ordered Sn₀.₅Si₀.₅O₂ (P-42₁m, #113) by GGA-PBEsol → computed direct gap Eg,dir 2.063 eV
WMoS2Te2 (P3m1), neutral Mo vacancy (next to 3 S and 3 Te), 36-atom cell by GGA-PBEsol → total magnetic moment per cell 0.000 Bohr magnetons, highest spin moment of any atom 0.000 Bohr magnetons
Li₅Mg (11-20) (P-6m2, #187), slab thickness = 4.6 Å by MEAM (force field) → surface formation energy 0.46 J m⁻²
Si₂CGe (P3m1, #156) by WC → electronic DOS in a window of about ±0.4 eV centered on the Fermi energy 0.154 states/eV per atom
BaNCSCl (010) (P2₁/m, #11), slab thickness = 9.2 Å by GGA-PBE → ionization potential (IP) 5.60 eV
Ge3Si3N8 (Pm), neutral N vacancy (site 4 of 8), 28-atom cell, from the pure elements by GGA-PBEsol → ΔEf 4.54 eV
ordered Hf₀.₈Ti₀.₂C (C2/m, #12), Mn incorporated on the Hf sublattice (site 2 of 2), 1 out of 12 by r²SCAN (remark: doubtful) → substitution energy E_sub 3.46 eV
L12 PdPt₃ (111), slab thickness = 6.9 Å by GGA-PBE → surface formation energy 1.54 J m⁻²
Ba₃B₆Sn₂O₁₆ (P-1, #2) by GGA-PBEsol → mass density 4.826 g/cm^3, mean NN distance 1.616 Å, lattice constant a 5.144 Å, cell parameter along the b axis 7.682 Å, unit-cell parameter c 8.909 Å, mean Sn–neighbor distance (4 nearest neighbors) 1.981 Å
LaYTa₂O₈ (C2, #5) by HSE → computed largest energy gap near the Fermi level 5.691 eV, computed energy gap between occupied and unoccupied states 5.691 eV
MgCdZnO₃ (P3m1, #156), Fe incorporated on the Zn sublattice, 1 out of 4 by GGA-PBE → substitution energy E_sub 1.10 eV
L12 AuCu₃ (111) (Pm-3m, #221), slab thickness = 8.6 Å by GGA-PBE (remark: doubtful) → electronic DOS in a window of about ±0.2 eV centered on the Fermi energy 0.188 states/eV per atom
B31 NiSi (001), slab thickness = 5.6 Å by GGA-PBE → vacuum work function 4.33 eV; vs experiment: NiSi (Pnma): work function = 4.84 eV
Cd2ZnTe3 (P3m1), (11-20) surface, 6.7 Å film by HSE → computed direct gap Eg,dir 2.422 eV
GaAl₂N₃ (P-3m1, #164), neutral N self-interstitial, 24-atom supercell by MS2 → computed largest energy gap near the Fermi level 2.737 eV, computed energy gap between occupied and unoccupied states 0.000 eV; vs experiment: GaAl2N3 (alloy, P63mc): band gap = 4.87 eV (film, optical transmittance and reflectance)
TaWO4 (Cmmm) by r²SCAN → lattice constant a 7.024 Å, cell parameter along the b axis 7.069 Å, unit-cell parameter c 2.765 Å
Bi₂InSbTe₄Se₂ (Cm, #8) by PBE+D3(BJ) → mass density 7.184 g/cm^3, mean NN distance 2.918 Å, lattice constant a 19.75 Å, cell parameter along the b axis 4.257 Å, unit-cell parameter c 7.351 Å, β angle of the conventional unit cell 98.24 °
InGaZnO₄ (11-20) (R3m, #160), slab thickness = 8.2 Å by r2SCAN+D3(BJ) → ionization potential (IP) 6.22 eV
ordered TaAs₀.₅P₀.₅ (010) (Imm2, #44), slab thickness = 8.5 Å by GGA-PBE → vacuum work function 4.44 eV
Ag₂In₅ (100) (C2/m, #12), slab thickness = 5.0 Å by GGA-PBEsol → computed band gap Eg 0.00 eV
Hg₂ZnTe₃ (010) (Imm2, #44), slab thickness = 20.0 Å by LDA → ionization potential (IP) 5.01 eV
ordered Zn₀.₅Cd₀.₅Te₀.₂₅Se₀.₅S₀.₂₅ (P2, #3) by PET-OMAD-S (machine-learned potential) → S-wave velocity of the polycrystalline material 1.909 km s⁻¹, Debye characteristic temperature from elastic data 216.3 K
NbSiAs, thin film exposing the (100) face, ~10 Å thick by GGA-PBEsol → vacuum work function 4.52 eV
TaN, (10-10) film, about 7 Å thick, with Ru for the outermost Ta by LDA → mean NN distance 2.020 Å, geometric thickness (center to center of the outermost atoms) 5.398 Å, first-neighbor distance from a substitutional site to the film's host atoms 1.993 Å
TlBS3 (P21/c), (010) surface, 5.9 Å film by LDA → CBM depth below vacuum 2.93 eV
Mg6AlSn (P-6m2) by r²SCAN → volume per atom 21.3 A^3/atom
ordered Ge₀.₃₇₅Si₀.₆₂₅ (Cm, #8), neutral Ge vacancy (site 3 of 3), 32-atom supercell by GGA-PBEsol (remark: doubtful) → total magnetic moment per cell 0.368 Bohr magnetons, highest spin moment of any atom 0.065 Bohr magnetons
PdPtS2, (100) film, about 9 Å thick ({101} on the underlying tetragonal axes), with O for the outermost S by GGA-PBE → CBM depth below vacuum 5.27 eV
rutile (TiO₂), (100) face, slab thickness = 4.6 Å by GGA-PBE → mean NN distance 1.824 Å, distance between the top and bottom atomic planes of the slab 4.143 Å, min. internuclear distance 1.813 Å
hexagonal GeO₂ (0001), slab thickness = 5.7 Å by AM05 → computed direct gap Eg,dir 1.929 eV; vs experiment: bulk GeO2 (hexagonal, quartz type, P3121): band gap = 6.6 eV
ScHfCu2 (P4/mmm), (110) surface, 6.8 Å film by GGA-PBEsol → mean NN distance 2.678 Å, distance between the top and bottom atomic planes of the slab 4.804 Å, min. internuclear distance 2.623 Å
Co₂B, thin film exposing the (101) face, ~8 Å thick by WC → magnetic moment 0.67 μB/atom